First-principles data

WTiSe3Te (space group No. 156); rVV10 (remark: without LO-TO splitting); top optical phonon 305 cm⁻¹
CaTi2O5 (space group No. 5); DFT (PBEsol); energy of formation -3.17 eV per atom
magnesium boron nitride (Mg3BN3) (space group No. 123), (001) plane strained biaxially by +2%; TPSSh; calculated band gap 0.69 eV
TiGaN2 (space group No. 160); PET-OMat-S (machine-learned potential) (remark: without LO-TO splitting); top optical phonon 655 cm⁻¹
TaRhP (space group No. 189); DFT (PBEsol) (remark: doubtful); resistivity from phonons at 300 K (in the basal plane) 98.59 μΩ cm; resistivity from phonons at 300 K (along c) 64.35 μΩ cm; electron-phonon coupling constant λ 0.383; electrons' mean free path at 300 K 5.090 nm
Ti6N (space group No. 162); DFT (PBEsol); density of states within about 0.2 eV of the Fermi level 0.883 states/eV per atom
Ba2La4S7O (space group No. 160); r2SCAN+D4 (remark: doubtful: it includes the strain energy of another functional's geometry); energy of formation -2.59 eV per atom
Ga3AlBSb5 (space group No. 44); rev-vdW-DF2; energy of formation 0.06 eV per atom
lanthanum scandate (LaScO3) (space group No. 194); r2SCAN meta-GGA; static permittivity 18.8 [observed: LaScO3 (Pnma): static permittivity = 30 (298 K)]
ordered CsO4I0.5Br0.5 (space group No. 119), +1.5% (001) biaxial strain, out-of-plane dimension fixed; r2SCAN meta-GGA (remark: without LO-TO splitting); top optical phonon 888 cm⁻¹
AlBN2 (space group No. 7), +1.5% uniaxial strain parallel to [001]; DD-r2SCANH; calculated smallest direct gap 5.194 eV
Ag2Cu2TiSe4 (space group No. 121); PBE0; calculated band gap 2.89 eV
TiNbAlN (space group No. 187); PET-MAD-S 1.6 (machine-learned potential) (remark: without LO-TO splitting); top optical phonon 518 cm⁻¹
PbTiO3 (space group Pnma), on the lattice of CaTiO3; DD-RSH-CAM; calculated band gap 2.92 eV
SrCaF4 (space group R-3m); PET-MAD-S 1.6 (machine-learned potential); energy of formation -4.26 eV per atom
Nb3WO8 (space group Pm-3m), +2.4% uniaxial strain along [111]; r2SCAN meta-GGA; calculated band gap 0.00 eV
YSc4AlN6 (space group No. 47); DFT-LDA; volume 11.0 Å³ per atom
NaLiTe (space group F-43m); DFT (PBEsol); volume 27.4 Å³ per atom [observed: NaLiTe (Pnma): volume = 25.07 Å³/atom (diffraction)]
Ba2CaAl (space group No. 123), in the unit cell of Sr2CaAl; HSE06 hybrid DFT; calculated band gap 0.00 eV
TaCo2B2 (space group No. 139), -2.25% (110) biaxial strain, out-of-plane dimension fixed; DFT-LDA; density of states within about 0.2 eV of the Fermi level 0.546 states/eV per atom
ordered Mg0.5Hg0.5SiSb2 (space group No. 82); PET-MAD-S 1.6 (machine-learned potential) (remark: without LO-TO splitting); top optical phonon 336 cm⁻¹
CaZnAl (space group No. 74); DFT (PBEsol) (remark: without LO-TO splitting); top optical phonon 320 cm⁻¹
MgScPt (space group No. 107); HSE06 hybrid DFT; bulk modulus 87 GPa
ordered CdSe0.25Te0.75 (space group No. 123); SevenNet-0 (machine-learned potential) (remark: without LO-TO splitting); top optical phonon 125 cm⁻¹
LuNbS2O2 (space group No. 5); r2SCAN meta-GGA; hole mass (harmonic mean over directions) 0.781 m_e; highest zone-centre vibration of the computed cell 738.0 cm⁻¹
ordered In0.5Al0.5P (space group No. 156); M08-SO; calculated band gap 3.95 eV [observed: In0.5Al0.5P (zincblende random alloy, F-43m): smallest direct gap = 2.6 eV (film, low-temperature optical absorption)]
SiSO (space group No. 24); r2SCAN meta-GGA; volume 18.5 Å³ per atom
chalcopyrite AgFeSe2; MACE-MPA-0 (machine-learned potential) (remark: without LO-TO splitting); top optical phonon 222 cm⁻¹
Hf2InN (space group No. 194); OFR2; density of states within about 0.2 eV of the Fermi level 0.351 states/eV per atom
SrBe2As2 (space group I4/mmm); PET-MAD-S 1.6 (machine-learned potential); energy of formation -0.76 eV per atom
Cs2KRbAgAuP2 (space group P1); r2SCAN meta-GGA; mean distance from Ag to its 2 nearest neighbours 2.446 Å
Hf5Ru3 (space group No. 123); HSE06 hybrid DFT; calculated band gap 0.00 eV